r2SCAN gives Mn₂GaSi (space group Cmcm) (remark: the magnetic order is undecided) a largest atom-resolved magnetic moment of 3.22 Bohr magnetons, a μ_0M_s of 1.20 T, a Fermi-level spin polarization magnitude of 44 % and an energy change from FM to the most stable non-FM ordering of 3 meV per magnetic atom.
r2SCAN+U gives pyroxene SrMnGe₂O₆ a largest atom-resolved magnetic moment of 4.25 Bohr magnetons, a μ_0M_s of 0.00 T and an energy change from FM to the most stable non-FM ordering of -5 meV per magnetic atom.
r2SCAN+U gives La3TiO6 (space group Cmc21) (remark: the magnetic order is undecided) a largest atom-resolved magnetic moment of 0.62 Bohr magnetons, a μ_0M_s of 0.07 T and an energy change from FM to the most stable non-FM ordering of 0.0 meV per magnetic atom.
r2SCAN gives ScCr₂Zn (space group P4mm) a largest atom-resolved magnetic moment of 2.98 Bohr magnetons, a μ_0M_s of 0.00 T and a Fermi-level spin polarization magnitude of 0.00 %.
r2SCAN gives Fe₃Te (space group P6₃/mmc) a largest atom-resolved magnetic moment of 2.84 Bohr magnetons, a μ_0M_s of 0.00 T, a Fermi-level spin polarization magnitude of 0.00 % and an energy change from FM to the most stable non-FM ordering of -16 meV per magnetic atom.
r2SCAN+rVV10 gives Fe₃Ni₃Sb₄ (space group P2/m) (remark: the magnetic order is undecided) a largest atom-resolved magnetic moment of 2.83 Bohr magnetons and a Fermi-level spin polarization magnitude of 24 %.
r2SCAN+rVV10 gives NiTiTe₄ (space group P2₁/m) (remark: the magnetic order is undecided) a largest atom-resolved magnetic moment of 0.37 Bohr magnetons, a μ_0M_s of 0.00 T, a Fermi-level spin polarization magnitude of 0.00 % and an energy change from FM to the most stable non-FM ordering of 0.0 meV per magnetic atom.
r2SCAN+U predicts that Fe3O4 (space group I41/amd) has a largest atom-resolved magnetic moment of 4.00 Bohr magnetons, a μ_0M_s of 0.91 T and an energy change from FM to the most stable non-FM ordering of -104 meV per magnetic atom. As measured, Fe3O4 (Fd-3m) has an ordered moment of 4 μB (powder, for Fe, 298 K, A (tetrahedral) site, room temperature uncertain) and a saturation magnetisation of 0.603 T (bulk value).
r2SCAN predicts that Eu₂Co₄GeP₃ (space group P4mm) (remark: the magnetic order is undecided) has a largest atom-resolved magnetic moment of 6.69 Bohr magnetons, a μ_0M_s of 0.23 T, a Fermi-level spin polarization magnitude of 26 % and an energy change from FM to the most stable non-FM ordering of -3 meV per magnetic atom.
r2SCAN+rVV10 gives BiGeRuO7 (space group P-1) (remark: the magnetic order is undecided) a largest atom-resolved magnetic moment of 0.37 Bohr magnetons, a μ_0M_s of 0.08 T, a Fermi-level spin polarization magnitude of 100 % and an energy change from FM to the most stable non-FM ordering of 0.0 meV per magnetic atom.
r2SCAN predicts that TiNbCrMnNi (space group Pm) has a largest atom-resolved magnetic moment of 2.81 Bohr magnetons, a μ_0M_s of 0.02 T and a Fermi-level spin polarization magnitude of 6 %.
r2SCAN gives Fe₃Ni₂Cu₃ (space group P4mm) a largest atom-resolved magnetic moment of 3.10 Bohr magnetons, a μ_0M_s of 1.30 T, a Fermi-level spin polarization magnitude of 63 % and an energy change from FM to the most stable non-FM ordering of 5 meV per magnetic atom.
r2SCAN gives Hf₂V₅Ni₃ (space group Cmcm) (remark: the magnetic order is undecided) a largest atom-resolved magnetic moment of 1.23 Bohr magnetons, a μ_0M_s of 0.10 T and a Fermi-level spin polarization magnitude of 15 %.
r2SCAN predicts that Sr₂Gd₂O₅ (space group C2/m) has a largest atom-resolved magnetic moment of 6.84 Bohr magnetons, a μ_0M_s of 0.00 T and an energy change from FM to the most stable non-FM ordering of -4 meV per magnetic atom.
r2SCAN predicts that MoAl₄C₃ (space group P1̄) (remark: the magnetic order is undecided) has a largest atom-resolved magnetic moment of 0.28 Bohr magnetons, a μ_0M_s of 0.02 T, a Fermi-level spin polarization magnitude of 7 % and an energy change from FM to the most stable non-FM ordering of 0.0 meV per magnetic atom.
PBEsol gives MnV₁₁N₆H₂ (space group P1) a largest atom-resolved magnetic moment of 1.13 Bohr magnetons, a μ_0M_s of 0.00 T, a Fermi-level spin polarization magnitude of 0.00 % and an energy change from FM to the most stable non-FM ordering of -6 meV per magnetic atom.
r2SCAN+U gives Li₂MnSn₃O₈ (space group R3̄m) a largest atom-resolved magnetic moment of 4.27 Bohr magnetons, a μ_0M_s of 0.00 T and an energy change from FM to the most stable non-FM ordering of -3 meV per magnetic atom.
r2SCAN gives rock-salt CrSe (space group Fm-3m) a largest atom-resolved magnetic moment of 3.62 Bohr magnetons, a μ_0M_s of 0.00 T, a Fermi-level spin polarization magnitude of 0.00 % and an energy change from FM to the most stable non-FM ordering of -15 meV per magnetic atom. Measurements on CrSe (P63/mmc) find an ordered moment of 2.9 μB (powder, for Cr, in the basal plane, neutron diffraction).
r2SCAN+rVV10 predicts that IrAsO₅ (space group P1̄) has a largest atom-resolved magnetic moment of 0.60 Bohr magnetons, a μ_0M_s of 0.00 T, a Fermi-level spin polarization magnitude of 0.00 % and an energy change from FM to the most stable non-FM ordering of -50 meV per magnetic atom.
r2SCAN predicts that Ba₇H₁₂ (space group P6̄) (remark: the magnetic order is undecided) has a largest atom-resolved magnetic moment of 0.05 Bohr magnetons and a μ_0M_s of 0.06 T.
r2SCAN+U gives NaCoTaO₄ (space group Pc) (remark: the magnetic order is undecided) a largest atom-resolved magnetic moment of 2.46 Bohr magnetons, a μ_0M_s of 0.08 T and an energy change from FM to the most stable non-FM ordering of -51.2 meV per magnetic atom.
r2SCAN+U+rVV10 predicts that VSiF₇ (space group P1̄) has a largest atom-resolved magnetic moment of 1.53 Bohr magnetons, a μ_0M_s of 0.00 T and an energy change from FM to the most stable non-FM ordering of -13 meV per magnetic atom.
r2SCAN predicts that Hf₂Mn₄CuGa₂C₃ (space group Cmcm) (remark: the magnetic order is undecided) has a largest atom-resolved magnetic moment of 2.29 Bohr magnetons, a μ_0M_s of 0.00 T, a Fermi-level spin polarization magnitude of 0.00 % and an energy change from FM to the most stable non-FM ordering of -8 meV per magnetic atom.
r2SCAN+rVV10 predicts that ScMoSbO₆ (space group Cmmm) (remark: the magnetic order is undecided) has a largest atom-resolved magnetic moment of 1.02 Bohr magnetons and a μ_0M_s of 0.00 T.